formula & symmetry & case & functional & remark & result & measured \\
\hline
PbCdS2 & #166 & in the unit cell of PbCdSe2 & DFT-PBE & - & mean nearest-neighbour (NN) spacing 2.941 Å; average distance from the S site to its 6 nearest neighbors 2.991 Å & - \\
BiSbSeTe2 & C2/m & C2/m order with 56% unlike pairs & PET-OMat-S+D3(BJ) (machine-learned potential) & - & formation energy per atom -0.25 eV atom⁻¹ & - \\
PbC & #166 & - & DFT-r2SCAN & doubtful: it includes the strain energy of another functional's geometry & formation energy per atom 0.90 eV atom⁻¹ & - \\
ordered In1.5Al1.5N2As & #156 & +1.5% isotropic strain within the (0001) plane & DFT-r2SCAN & - & electronic DOS in a window of about ±0.4 eV centered on the Fermi energy 0.048 states/eV per atom; elastic strain energy 4.600 meV/atom; half-trace of the in-plane stress tensor (compression negative) 2.939 GPa & - \\
Pd4GeTi & #187 & P = 3 GPa & DFT-PBEsol & - & electronic DOS in a window of about ±0.2 eV centered on the Fermi energy 0.715 states/eV per atom & - \\
LiInS2 (lithium indium disulfide) & #156 & - & DFT (LDA) & - & bulk modulus K 42 GPa & - \\
SnC (tin monocarbide) & #160 & - & DFT-PBE & - & electron effective mass m* 0.07 m_e & - \\
A15 Nb3Si & Pm-3n & - & DFT (LDA) & - & mean atomic volume 15.9 A^3/atom & Nb3Si (Pm-3m): volume 18.79 Å³/atom (diffraction) \\
ScSb2FeO6 & R3m & - & DFT-r2SCAN & doubtful: it includes the strain energy of another functional's geometry & formation energy per atom -2.04 eV atom⁻¹ & - \\
ordered Sc0.5In0.25Al0.25N & #119 & (100) biaxial strain, ε_∥ = +1.6%, ε_⊥ = 0 & GW (G₀W₀@PBEsol) & - & computed lowest direct band-gap energy E_dir 2.818 eV & - \\
BiVO4 (bismuth vanadium tetraoxide) & #115 & - & WC & - & formation energy per atom -1.63 eV atom⁻¹ & - \\
HfTaSn2S8 & - & nanosheet, in-plane strain: -0.75%, biaxial & DFT-PBEsol & - & computed bandgap energy 0.00 eV & - \\